Simulation summary

1. ordered In0.5Ga0.5AlO3 [#146], -3.6% biaxial strain in the (10-10) plane: HSE06@PBE theoretical bandgap 5.21 eV
2. Ga2 S2 Te1 [#109]: HSE06@PBE theoretical bandgap 2.86 eV
3. S1 Se1 W1 [#156], +2.4% biaxial strain in the (0001) plane: WC theoretical bandgap 0.36 eV; vs experiment: S1 Se1 W1 (P3m1): optical gap 1.84 eV (film, 1 layer, photoluminescence band centre)
4. Ga3 N1 O3 [#176], +1% biaxial strain in the (0001) plane: PBEsol theoretical bandgap 0.00 eV
5. Cd2SeS [P63mc]: HSE06@PBE theoretical bandgap 1.58 eV
6. fcc cobalt, +0.5% uniaxial strain along [111]: WC theoretical bandgap 0.00 eV; vs experiment: unstrained Co (A1, Fm-3m): band gap 0 eV (metallic, no gap)
7. NbTaCSi [R3m], on the lattice of HfTaCSi: rev-vdW-DF2 theoretical bandgap 0.00 eV
8. Se1 Te1 V1, 2D slab: PBE theoretical bandgap 0.19 eV
9. ordered Cd0.5Zn0.5Te [#160], -1.2% biaxial strain in the (0001) plane: WC theoretical bandgap 0.50 eV
10. AuSi2N3 [Cmc21], -1.2% biaxial strain in the (100) plane: rSCAN theoretical bandgap 1.92 eV
11. GST124, 2D slab, -1% uniaxial strain in its plane, at right angles to a shortest lattice vector: HSE06@PBE theoretical bandgap 0.66 eV
12. L12 PdNi3 [Pm-3m]: PBE theoretical bandgap 0.00 eV